{"compound": "Mo2Te3Se", "space_group": "#187", "method": "r2SCAN+rVV10", "shear modulus of elasticity [GPa]": 31, "Young's modulus [GPa]": 75}
{"compound": "GdCu4Hg", "space_group": "F-43m", "method": "DFT (r2SCAN)", "computed band gap [eV]": 0.0}
{"compound": "rock-salt ThN", "space_group": "Fm-3m", "system": "no spin", "method": "DFT (r2SCAN)", "enthalpy of formation [eV atom⁻¹]": -1.7, "expt.": "ThN (Fm-3m): formation enthalpy = -90.6 kcal/mol (298 K, derived using literature Th3N4 formation enthalpy and assumed heat capacity change, N2 equilibrium pressure)"}
{"compound": "Ti11O18", "space_group": "P1", "system": "(010) surface", "method": "DFT (r2SCAN)", "r2SCAN-calculated hydrogen adsorption energy ΔE_H [eV]": -0.778}
{"compound": "Sc23InAl40O96", "space_group": "#21", "method": "DFT (r2SCAN)", "net magnetic moment μ [μB per atom]": 0.0}
{"compound": "TiWNi6", "space_group": "#187", "system": "(0001) surface plane", "method": "DFT (r2SCAN)", "remark": "on the TiNi3 side of (0001), O next to Ti, H to Ni and Ti", "r2SCAN activation energy for dissociation of adsorbed H2O [eV]": 0.40, "E_TS(H2O dissociation, r²SCAN) [eV]": -0.495}
{"compound": "Tb7CoI12", "space_group": "R-3", "method": "r2SCAN+rVV10", "V/N [Å³/atom]": 36}
{"compound": "CuAu6Zn2", "space_group": "P42/mnm", "system": "(301) surface, slab: large", "method": "DFT (r2SCAN)", "r²SCAN adsorption energy of OOH [eV]": 3.38}
{"compound": "CsLaCdTe3", "space_group": "#63", "method": "HSE06+D3", "V/N [Å³/atom]": 37, "expt.": "volume = 39.28 Å³/atom (293 K, diffraction)"}
{"compound": "LaInSe3", "space_group": "#62", "method": "r2SCAN+rVV10", "enthalpy of formation [eV atom⁻¹]": -1.5}
{"compound": "NaSrYWO6", "space_group": "#216", "system": "(100) surface plane", "method": "DFT (r2SCAN)", "remark": "perhaps lowered by a distortion", "surface energy σ [J/m2]": 1.1}
{"compound": "Na2ReBr6", "space_group": "#162", "method": "r2SCAN+rVV10", "ρ [g/cc]": 4.44, "decomposition energy (negative if stable) [meV/atom]": 11, "E_coh per atom [eV atom⁻¹]": 3.15}
{"compound": "Sc5Sb4Se", "space_group": "Immm", "method": "DFT (r2SCAN)", "surface energy for the energetically favored orientation and termination [J/m2]": 0.53, "work function Φ for the most stable facet and termination [eV]": 3.89}
{"compound": "LiCdInSe3", "space_group": "#8", "method": "r2SCAN+rVV10", "enthalpy of formation [eV atom⁻¹]": -0.9}
{"compound": "BiInSe3", "space_group": "Ama2", "system": "(010) surface", "method": "r2SCAN+rVV10", "ionisation potential from a semi-local functional [eV]": 6.06, "E_vac − E_CBM (semilocal DFT) [eV]": 4.58}
{"compound": "HfPd5Si", "space_group": "P4/mmm", "system": "(112) surface", "method": "DFT (r2SCAN)", "non-dissociative H2O adsorption energy with the r2SCAN functional [eV]": -1.03}